First-principles data

## C14H14Cl2HgN2O [P-1]
r2SCAN+D3(BJ) results
remark: doubtful
hole effective mass mh* harmonically averaged over directions: 2.671 m0

## Co3Zn2Ge [P-3m1, No. 164]
PET-OMat-S (machine-learned potential) results
arithmetic mean of the Voigt and Reuss shear moduli: 76.45 GPa
VRH Young's modulus: 199.5 GPa
elastic stiffness c11: 293.2 GPa
elastic stiffness c12: 125.8 GPa
elastic stiffness c13: 96.47 GPa
elastic stiffness c33: 311.1 GPa

## Sr3Al2Ge2 [Immm, No. 71], -0.75% biaxial strain in the (100) plane
DFT (PBEsol) results
N(E) within ~0.2 eV of EF: 0.300 states/eV per atom
strain-induced change in total energy: 1.012 meV/atom
mean biaxial stress (tension positive): -0.734 GPa

## C18H10Cl2O2S2 [P-1, No. 2]
r2SCAN+rVV10 results
E_form: -0.15 eV atom⁻¹

## W3Si2 [P4/mbm, No. 127], +2% biaxial strain in the (001) plane, other dimensions held
HSE06 hybrid DFT results
computed band gap: 0.00 eV

## AlSCl [R3m, No. 160]
r2SCAN+D3(BJ) results
elastic stiffness c33: 31.42 GPa
elastic stiffness c44: 6.63 GPa
Poisson's ratio from the Hill-averaged bulk and shear moduli: 0.260

## β-Ga2Se3
DFT (PBEsol) results
hole effective mass mh* harmonically averaged over directions: 0.280 m0

## B1 YN
MACE-MPA-0+D3(BJ) (machine-learned potential) results
V/N: 14.5 Å³ per atom
measured: volume = 14.65 Å³/atom (diffraction)

## BaMn2PAs [I4mm, No. 107]
DFT (PBEsol) results
V/N: 18.6 Å³ per atom

## FeZnSn2O6 [R3, No. 146]
r2SCAN meta-GGA results
magnetic moment per atom: 0.41 μ_B/atom

## InGa2 [I4/mmm, No. 139], +3% uniaxial strain along [100], other dimensions held
HSEsol results
remark: doubtful: the k-mesh, or the interpolation on it, may be too coarse
N(E) within ~0.2 eV of EF: 0.315 states/eV per atom
⟨vF⟩: 13.23 10⁵ m/s

## ZnHg2S2Se [Cmc21]
HSE06 hybrid DFT results
V/N: 24.9 Å³ per atom

## C10H10Cl2HgN6O2 [P-1, No. 2]
M11 results
computed Eg (direct): 8.972 eV

## Co3Pd2 [P4/mmm, No. 123], on the lattice of Co3Ni2
vdW-DF-cx results
N(E) within ~0.2 eV of EF: 0.985 states/eV per atom
degree of spin polarisation around EF: -61.42 %
highest spin moment of any atom: 1.702 μB

## Ba2Li2HfS5 [C2/m]
HSE06 hybrid DFT results
E_form: -1.93 eV atom⁻¹

## Sr3Ca3Pb10 [C2]
HSE12s results
N(E) within ~0.4 eV of EF: 0.410 states/eV per atom